Calculated properties

zircon-type HfSiO4
functional: r2SCAN+D3(BJ)
average volume per atom: 10.7 Å³ per atom
measured: volume 10.73 Å³/atom (diffraction)

tetragonal RhSn2 [I4/mcm]
functional: HSE
average volume per atom: 19.4 Å³ per atom
measured: volume 19.37 Å³/atom (diffraction)